DFT results

Compound & Symmetry & Case & measured & Theory & Remark & Result \\
\hline
Ga$_2$CaAs$_2$ & R-3m, rhombohedral & (11-20) slab, slab thickness = 6.1 Å & - & DFT-PBE & doubtful & electron work function 3.94 eV \\
TaVSe$_4$ & P-6m2, hexagonal & neutral vanadium on the Ta site, 24-atom supercell at -0.8% equibiaxial strain parallel to (0001), pure elements as reservoirs & - & PET-OMat-S (machine-learned potential) & doubtful: it includes the strain energy of another functional's geometry & defect formation enthalpy ΔH$_f$ 0.20 eV \\
rutile TiO$_2$ & P4$_2$/mnm, tetragonal & (110) slab, slab thickness = 13.0 Å & TiO2 (rutile, P42/mnm): electron affinity = 4 eV (single crystal, vacuum-reduced n-type, derived using Au work function 4.9 eV, Au Schottky barrier height) & DFT-PBEsol & - & EA 5.37 eV \\
SnMg$_2$SiN$_4$ & I-4, tetragonal & neutral Si on the Mg site (SiMg) (site 2 of 2), relative to the pure elements, supercell of 40 atoms & - & PET-OMat-S (machine-learned potential) & - & defect formation enthalpy ΔH$_f$ 1.91 eV \\
AlGaPSb & P3m1, trigonal & neutral P on the Ga site (PGa), relative to the pure elements, supercell of 36 atoms & - & revTPSS & doubtful: it includes the strain energy of another functional's geometry & defect formation enthalpy ΔH$_f$ 2.12 eV \\
MgCdCl4 & C2/m & - & - & hybrid DFT (HSE06) & - & calculated energy gap 5.37 eV \\
SnMg$_4$SiO$_8$ & F-43m, cubic & neutral Sn on the Mg site (SnMg), relative to the pure elements, supercell of 28 atoms & - & DFT-PBE & - & defect formation enthalpy ΔH$_f$ 5.19 eV \\
SnSi$_7$ & P-4m2, tetragonal & - & - & DFT (r2SCAN) & - & unit cell dimension a 3.938 Å; lattice parameter c 11.20 Å \\
monoclinic ZrO$_2$ & - & (010) slab, slab thickness = 13.1 Å & - & HSE06@PBE & - & E$_{vac}$ − E$_{VBM}$ 4.84 eV \\
CuSrO$_2$ & Cmcm, orthorhombic & (001) slab, slab thickness = 4.0 Å & - & DFT-PBE & - & γ$_{surf}$ 0.76 J m⁻² \\
monoclinic HfO$_2$ & P2$_1$/c, monoclinic & (001) slab, slab thickness = 10.5 Å & - & DFT (r2SCAN) & - & γ$_{surf}$ 1.71 J m⁻² \\
HfSSe & P3m1, trigonal & neutral Se vacancy (VSe) (site 2 of 3), 36-site supercell & - & PBE+D3(BJ) & doubtful: the moment doesn't fit the electron count, so bands are partly filled on this k-mesh & total spin moment per cell 1.697 μ_B; highest spin moment of any atom 0.203 μ_B \\
2H beta-GaSe & - & 2D sheet, 1-layer & GaSe (phase not stated): ionisation energy = 5.4 eV & DFT (LDA) & - & E$_{vac}$ − E$_{VBM}$ 6.07 eV \\
Pd$_2$Si & P-62m, hexagonal & (10-10) slab, slab thickness = 16.7 Å & Pd2Si (P-62m): work function = 5.1 eV (approximate mid-value of reported values) & DFT-PBEsol & - & electron work function 4.74 eV \\
Ga$_2$AlAs$_3$ & Imm2, orthorhombic & Fe dopant on a Ga site (FeGa), substituted fraction x = 1/10 & - & PET-OMat-S (machine-learned potential) & - & substitution energy E$_{sub}$ 1.81 eV \\
zincblende ScN & - & (110) slab, slab thickness = 8.6 Å & - & r2SCAN+rVV10 & - & γ$_{surf}$ 1.89 J m⁻² \\
Al4PAs3 & Amm2 & Hg substituting for Al (next to 2 As and 2 P), 1 in 32 & - & MACE-MPA-0 (machine-learned potential) & - & substitution energy E$_{sub}$ 1.68 eV \\
Al$_4$P$_3$As & Pm, monoclinic & - & - & PET-OMat-S (machine-learned potential) & - & K$_0$ 78 GPa \\
Ga$_3$InC$_3$ & P-6m2, hexagonal & (11-20) slab, slab thickness = 5.2 Å & - & DFT-PBEsol & - & γ$_{surf}$ 1.57 J m⁻² \\
CoIrGeSi & P2$_1$, monoclinic & (001) slab, slab thickness = 4.7 Å & - & DFT (r2SCAN) & - & electron work function 4.75 eV \\
Ti$_2$PBr & P-6m2, hexagonal & - & - & SevenNet-l3i5 (machine-learned potential) & - & formation energy -0.87 eV atom⁻¹ \\
Ge$_3$Si$_3$N$_8$ & Pm, monoclinic & neutral N vacancy (VN) (site 6 of 8), relative to the pure elements, supercell of 28 atoms & - & DFT-PBE & - & defect formation enthalpy ΔH$_f$ 2.93 eV \\
zincblende InSb & F-43m, cubic & (110) slab, slab thickness = 9.4 Å & electron affinity = 4.59 eV (single crystal, (110) face, photoelectric threshold minus gap) & DFT-PBE & - & EA 3.87 eV \\
matlockite (PbFCl) & - & (100) slab, slab thickness = 8.1 Å & bulk PbFCl (P4/nmm): band gap = 5.2 eV (single crystal, reflection spectroscopy) & HSE06@PBE & - & calculated direct band gap 4.946 eV \\